Computed values

We ran r²SCAN on orthorhombic ZnHgBeSe3 (Imm2) (on the lattice of BeHgZnS3) (remark: without LO-TO splitting) and found that its highest zone-center phonon is 564 cm-1.
When rhombohedral Bi2Se3 (R-3c) (on the lattice of Bi2S3) is calculated with r²SCAN (remark: without LO-TO splitting), the highest zone-center phonon is 207 cm-1. Experiment gives unstrained Bi2Se3 (rhombohedral tetradymite, R-3m) a highest zone-centre phonon of 178.2 cm⁻¹ (single crystal, 10 K, Raman scattering).